Simulation summary

Ru2Ni in I4/mmm, on the lattice of Ru2Pt; DFT-HSE06; density of states within about 0.2 eV of the Fermi level 0.893 states/eV per atom; mean Fermi velocity 4.821 10⁵ m/s
NiPt in R3̄m; DFT-PBEsol; density of states within about 0.2 eV of the Fermi level 1.538 states/eV per atom; mean Fermi velocity 3.051 10⁵ m/s; spin polarisation near the Fermi level -59.10 %; largest spin moment on one atom 0.796 μB; vs measured: Ni0.5Pt0.5 (alloy, Fm-3m): ordered moment = 0.28 μB (for Ni, magnetic diffuse neutron scattering)
Nb₃W₅ in Pmm2; BLYP; density of states within about 0.2 eV of the Fermi level 0.846 states/eV per atom
PtRh₂Ru in I4̄m2; r2SCAN+SOC; density of states within about 0.2 eV of the Fermi level 1.161 states/eV per atom; mean Fermi velocity 4.341 10⁵ m/s
Al₄Ni₅Ti in P4/mmm; HISS+SOC; density of states within about 0.2 eV of the Fermi level 0.354 states/eV per atom
TiNi in Pmma, on the lattice of TiPd; DFT-r2SCAN; density of states within about 0.2 eV of the Fermi level 1.141 states/eV per atom; mean Fermi velocity 2.528 10⁵ m/s
YTaAl in P4/nmm; DFT-r2SCAN; density of states within about 0.2 eV of the Fermi level 0.598 states/eV per atom; Drude plasma energy (mean over directions) 3.391 eV; Drude plasma energy (in the basal plane) 4.031 eV; Drude plasma energy (along c) 1.411 eV; resistivity times mean free path, ρλ (mean over directions) 20.67 10⁻¹⁶ Ω m²; resistivity times mean free path, ρλ (in the basal plane) 15.26 10⁻¹⁶ Ω m²
CoIn₂Zr₆ in P6̄2m; DFT-HSE06; density of states within about 0.2 eV of the Fermi level 0.963 states/eV per atom; shear modulus (Hill average) 53.07 GPa; Young's modulus (Hill average) 136.7 GPa; elastic constant C11 177.6 GPa; elastic constant C12 84.72 GPa; elastic constant C13 64.85 GPa